According to GW (G0W0 from HSE06), Mg₃BN₃ [#123] (+1.5% uniaxial strain along [001], other dimensions held) has a theoretical minimum direct band gap of 2.421 eV. At the HSE06 level, HfPbS₃ [#160] shows a theoretical minimum direct band gap of 2.486 eV and a ΔE (vs. Pm3̄m phase) of -118.1 meV/atom. According to HSEsol, ZnAuI₃ [#12] (remark: doubtful: the cell's symmetry or starting geometry may have kept it from a lower structure) has a theoretical minimum direct band gap of 1.748 eV and a median optical transition energy of 6.036 eV. At the HSE06 level, GaAl4As4Sb [I-4m2] shows a theoretical minimum direct band gap of 1.620 eV. In experiments on unstrained SnO2 (P42/mnm), the band gap is 3.6 eV (300 K, optical). At the r²SCAN level, SnO₂ [#227] (-3.6% uniaxial strain along [110]) shows a theoretical minimum direct band gap of 2.567 eV. At the r2SCAN0 level, CH₇N₇O₄ [#7] (+2.4% biaxial strain in the (001) plane) shows a theoretical minimum direct band gap of 4.910 eV. At the HSE06 level, CdBa₂O₃ [#139] shows a theoretical minimum direct band gap of 3.449 eV and a directionally averaged hole effective mass (harmonic mean) of 1.037 m₀. At the PBEsol level, Ga₂MgO₄ [#160] shows a theoretical minimum direct band gap of 2.510 eV. At the HSE06 level, Tl₂PtF₆ [#164] shows a theoretical minimum direct band gap of 3.960 eV and a median optical transition energy of 8.570 eV. At the HSE06 level, HgZnSTe [R3m] shows a theoretical minimum direct band gap of 0.584 eV and a directionally averaged hole effective mass (harmonic mean) of 0.181 m₀. At the LDA level, ordered PbS₀.₈Se₀.₂ [#87] shows a theoretical minimum direct band gap of 0.222 eV. At the GW (G0W0 from r2SCAN) level, HfZr₂SrBa₂O₉ [#164] shows a theoretical minimum direct band gap of 5.266 eV.